Simulation summary

## Pb6SnAs7 (R-3)
r2SCAN results
mean atomic volume: 25.9 A^3/atom

## Na2ZnPbSn4 (Cc)
r2SCAN results
mean atomic volume: 29.0 A^3/atom

## Pb3Mn2V2SiO12 (I41/acd)
r2SCAN+U results
mean atomic volume: 13.3 A^3/atom

## Si7Se2 (I-4m2)
r2SCAN+rVV10 results
mean atomic volume: 21.9 A^3/atom

## Bi2O2Te (bismuth oxytelluride) (P-3m1)
r2SCAN results
mean atomic volume: 21.1 A^3/atom

## ordered Ga0.5Al0.5Te (R3m)
HSE06+D3 results
mean atomic volume: 28.9 A^3/atom

## Y6Bi5Te7 (Pmm2)
r2SCAN+rVV10 results
mean atomic volume: 29.4 A^3/atom

## scheelite-type yttrium arsenate (I41/a)
r2SCAN results
mean atomic volume: 11.7 A^3/atom
experiment: YAsO4 (I41/amd): volume = 12.40 Å³/atom (diffraction)

## HgWAsPSe2 (P3m1)
r2SCAN+rVV10 results
mean atomic volume: 22.5 A^3/atom

## ordered Ga0.2Al0.8 (I4/m)
r2SCAN results
mean atomic volume: 16.1 A^3/atom

## Cs2Ba3O (Pmmn)
r2SCAN results
mean atomic volume: 73.4 A^3/atom

## Cu2HgSnTe3S (Cm)
r2SCAN+rVV10 results
mean atomic volume: 27.4 A^3/atom